DFT results

| crystal | symmetry | system | theory | remark | result | measured |
|---|---|---|---|---|---|---|
| hexagonal FeN2W | P-6m2, hexagonal | [11-20]–[0001] shear strain: +1.5% | DFT (PBEsol) | - | mean nearest-neighbor separation 2.096 angstrom; d_min(N–first shell) 2.093 angstrom; maximum first-shell bond length around nitrogen 2.143 angstrom | - |
| rhombohedral InLa2O6Ti | R-3, rhombohedral | - | DFT (PBE) | doubtful: it includes the strain energy of another functional's geometry | ΔH_f -2.73 eV per atom | - |
| trigonal CdMgO6Zn4 | P3m1, trigonal | - | HSE06@PBE | - | calculated minimum direct band gap 1.799 eV | - |
| tetragonal AuInMn2 | P4/mmm, tetragonal | - | DFT (PBE) | - | ρ 10.13 g/cc; mean nearest-neighbor separation 2.779 angstrom; unit-cell edge length a 3.413 angstrom; c-axis lattice parameter 5.934 angstrom; mean distance d_avg of the 10 nearest atoms from the In site 2.912 angstrom | - |
| Al2Te3 | Cc | - | DFT (PBEsol) | - | V/N 31.3 Å³ per atom | - |
| rhombohedral C (carbon) | R-3m, rhombohedral | initial symmetry R-3m, configuration 1 | rev-vdW-DF2 | - | V/N 9.0 Å³ per atom | C (Fd-3m): volume = 5.67 Å³/atom (293 K, diffraction) |
| hexagonal N6Ta5 | P63/mcm, hexagonal | ε_[11-20] = -0.5%, uniaxial | PET-OMAD-S (machine-learned potential) | - | strain energy E_s 0.345 meV per atom; applied uniaxial stress (σ > 0 for tension) -2.027 GPa | - |
| V2O5 | I4/mmm | - | DFT (PBE) | - | N(E) within ~0.2 eV of E_F 0.305 states/eV per atom | - |
| InGa3O6 | Cm | +1.5% biaxial strain in the (010) plane | DFT (PBE) | - | directionally averaged hole effective mass (harmonic mean) 3.903 m₀; strain energy E_s 4.204 meV per atom; average in-plane normal stress (+ tensile, − compressive) 3.981 GPa | - |
| hexagonal CoCu | P-6m2, hexagonal | ε_[11-20] = +0.8%, uniaxial | DFT (PBEsol) | doubtful | mean transverse strain ε_trans -0.260 % | - |
| monoclinic Ge2N8PbSi3 | Pm, monoclinic | - | r²SCAN0 | - | calculated minimum direct band gap 3.607 eV | - |
| Th2Ga | I4/mcm | - | r²SCAN+SOC | - | N(E) within ~0.2 eV of E_F 0.882 states/eV per atom | - |
| hexagonal In2P3Sb | P-6m2, hexagonal | at the lattice parameters of SbIn2As3 | DFT (PBE) | doubtful | N(E) within ~0.2 eV of E_F 0.477 states/eV per atom | - |
| rhombohedral AlInO3 | R32, rhombohedral | R32-type order, 12% pairs of dissimilar atoms | DFT (PBE) | - | calculated VBM–CBM gap 2.17 eV | - |
| tetragonal AuLiN2Pb | P-4m2, tetragonal | - | DFT (r2SCAN) | - | calculated VBM–CBM gap 0.00 eV | - |
| B2 ruthenium aluminide | - | - | DFT (r2SCAN) | - | N(E) within ~0.2 eV of E_F 0.766 states/eV per atom; mean Fermi velocity ⟨v_F⟩ 5.745 10⁵ m/s | - |
| YNi5Sn | Pnma | - | DFT (PBE) | - | ΔH_f -0.37 eV per atom | - |
| TiNbCN | R3m | - | DFT (LDA) | - | N(E) within ~0.2 eV of E_F 0.333 states/eV per atom | - |
| orthorhombic LaF3 (lanthanum fluoride) | Pnma, orthorhombic | under uniaxial strain of +1% in the [100] direction, other dimensions fixed | DFT (PBE) | - | strain energy E_s 0.718 meV per atom; applied uniaxial stress (σ > 0 for tension) 1.554 GPa | - |
| rhombohedral MgS2 | R-3m, rhombohedral | R-3m starting geometry | DFT (r2SCAN) | - | calculated minimum direct band gap 1.431 eV | - |
| In3AlO6 | R3 | - | MACE-MPA-0+D3(BJ) (machine-learned potential) | - | second-order elastic constant C44 76.50 GPa | - |
| CuSe | P63mc | - | MACE-MPA-0 (machine-learned potential) | - | V/N 21.2 Å³ per atom | CuSe (P63/mmc): volume = 19.31 Å³/atom (diffraction) |
| tetragonal Na2O12SrV4 | P4/nbm, tetragonal | ε_[110] = -1.5%, uniaxial | MACE-MPA-0 (machine-learned potential) | - | strain energy E_s 0.611 meV per atom; applied uniaxial stress (σ > 0 for tension) -0.841 GPa | - |
| ScInN2 | P4/mmm | - | DFT (r2SCAN) | - | bulk modulus 198 GPa | - |